DFT results

LiMnSb (P4/nmm, #129), transition: Néel by r2SCAN linear response -> Curie-Weiss temperature from linear response -2517 K
As<sub>3</sub>GaLi<sub>4</sub>Mn (Pmmn, #59), transition: Néel by r2SCAN linear response -> Curie-Weiss temperature from linear response -2328 K, magnon bandwidth from linear-response theory 128 meV, linear-response magnon speed 35.3 km/s
F<sub>5</sub>Fe<sub>3</sub>O<sub>2</sub> (P-1, #2), transition: Curie by r2SCAN linear response -> Curie-Weiss temperature from linear response -945 K, magnon bandwidth from linear-response theory 111 meV
Cl<sub>6</sub>CoCs<sub>2</sub>V (P-3m1, #164), transition: Néel by PBE+U linear response -> Curie-Weiss temperature from linear response -298 K, magnon bandwidth from linear-response theory 59 meV, linear-response magnon speed 25.9 km/s
Cl<sub>3</sub>Mo (P6<sub>3</sub>/mcm, #193), transition: Néel by PBE linear response -> Curie-Weiss temperature from linear response -317 K, magnon bandwidth from linear-response theory 128 meV, linear-response magnon speed 63.8 km/s
Ca2CrVO6 (P21/c), transition: Néel by r2SCAN linear response -> Curie-Weiss temperature from linear response -265 K
trirutile FeO<sub>6</sub>Ta<sub>2</sub>, transition: Curie by PBE+U linear response -> Curie-Weiss temperature from linear response -9 K [experiment: Curie-Weiss temperature = -8.3 K (roughly, from the magnetic susceptibility, on a single crystal)]
Fe<sub>2</sub>O<sub>3</sub> (C2, #5), transition: Curie by r2SCAN linear response -> Curie-Weiss temperature from linear response -1495 K [experiment: Fe2O3 (hematite, R-3c): Curie-Weiss temperature = -2000 K]
LaMnOSb (P4/nmm, #129) by r2SCAN linear response -> Curie-Weiss temperature from linear response -2065 K
full-Heusler MnNi<sub>2</sub>Sn, transition: Curie by PBE linear response -> Curie-Weiss temperature from linear response 426 K [experiment: Curie-Weiss temperature = 363 K (L2_1 Heusler)]
CuFe<sub>5</sub>S<sub>8</sub> (C2, #5) by r2SCAN linear response -> Curie-Weiss temperature from linear response -1892 K
AuBa<sub>2</sub>FeO<sub>6</sub> (Fm-3m, #225), transition: Néel by r2SCAN linear response -> Curie-Weiss temperature from linear response -479 K, magnon bandwidth from linear-response theory 50 meV, linear-response magnon speed 35.3 km/s
F<sub>4</sub>RbV (P4/mmm, #123) by r2SCAN linear response -> Curie-Weiss temperature from linear response -86 K
BrFe<sub>2</sub>Y (P-3m1, #164), transition: Curie by LDA linear response -> Curie-Weiss temperature from linear response 914 K, magnon bandwidth from linear-response theory 521 meV
K<sub>2</sub>O<sub>6</sub>TcW (R-3m, #166), transition: Néel by r2SCAN linear response -> Curie-Weiss temperature from linear response -1584 K, magnon bandwidth from linear-response theory 299 meV, linear-response magnon speed 111.2 km/s
FeKS<sub>2</sub> (P2<sub>1</sub>/c, #14), transition: Néel by r2SCAN linear response -> Curie-Weiss temperature from linear response -1805 K, magnon bandwidth from linear-response theory 218 meV, linear-response magnon speed 83.1 km/s
CoSe<sub>2</sub>Zn (I-42d, #122), transition: Néel by PBE+U linear response -> Curie-Weiss temperature from linear response -285 K, magnon bandwidth from linear-response theory 50 meV, linear-response magnon speed 21.1 km/s
CrFe<sub>3</sub>O<sub>6</sub> (R-3, #148), transition: Curie by r2SCAN linear response -> Curie-Weiss temperature from linear response -955 K, magnon bandwidth from linear-response theory 154 meV, spin stiffness D from linear-response theory 1958 meV Å²
Li4Cr2RuO7 (P1), transition: Curie by r2SCAN linear response -> Curie-Weiss temperature from linear response -288 K
I<sub>2</sub>K<sub>4</sub>MnO<sub>3</sub> (C2/m, #12), transition: Néel by r2SCAN linear response -> Curie-Weiss temperature from linear response -541 K, magnon bandwidth from linear-response theory 118 meV, linear-response magnon speed 42.9 km/s
Ag<sub>2</sub>Cl<sub>6</sub>Re (R-3, #148), transition: Néel by r2SCAN linear response -> Curie-Weiss temperature from linear response -114 K
La2CuPtO6 (P21/m) by r2SCAN linear response -> Curie-Weiss temperature from linear response -216 K, linear-response MFA antiferromagnetic transition temperature T_N 423 K
cubic CoO (Fm-3m, #225), transition: Néel by r2SCAN linear response -> Curie-Weiss temperature from linear response -146 K, magnon bandwidth from linear-response theory 104 meV, linear-response magnon speed 27.1 km/s [experiment: Curie-Weiss temperature = -330 K (fcc magnetic ion lattice)]
CsFeZnP2 (P21/c), transition: Néel by r2SCAN linear response -> Curie-Weiss temperature from linear response -1558 K, magnon bandwidth from linear-response theory 236 meV, linear-response magnon speed 103.1 km/s
KNiCrF6 (F-43m), transition: Curie by PBE+U linear response -> Curie-Weiss temperature from linear response 163 K, magnon bandwidth from linear-response theory 80 meV, spin stiffness D from linear-response theory 89 meV Å²
CrKMnTe<sub>2</sub> (P4<sub>2</sub>/mmc, #131), transition: Néel by PBE+U linear response -> Curie-Weiss temperature from linear response -1258 K, magnon bandwidth from linear-response theory 96 meV, linear-response magnon speed 30.7 km/s
F<sub>5</sub>IrRb (P4/mmm, #123) by r2SCAN linear response -> Curie-Weiss temperature from linear response -12 K
As<sub>2</sub>Cu<sub>3</sub>Mn<sub>3</sub>Si (P-62m, #189), transition: Néel by PBE linear response -> Curie-Weiss temperature from linear response -948 K
tetragonal perovskite O<sub>3</sub>PbV by r2SCAN linear response -> Curie-Weiss temperature from linear response -69 K
BaMn2As2 (I4/mmm), transition: Néel by PBE linear response -> Curie-Weiss temperature from linear response -2877 K, magnon bandwidth from linear-response theory 144 meV, linear-response magnon speed 52.7 km/s
AlBa<sub>2</sub>CuMn<sub>2</sub>P<sub>4</sub> (P4<sub>2</sub>/nmc, #137), transition: Néel by r2SCAN linear response -> Curie-Weiss temperature from linear response -3068 K
FeMnO<sub>5</sub>V (C2/c, #15), transition: Néel by r2SCAN linear response -> Curie-Weiss temperature from linear response -599 K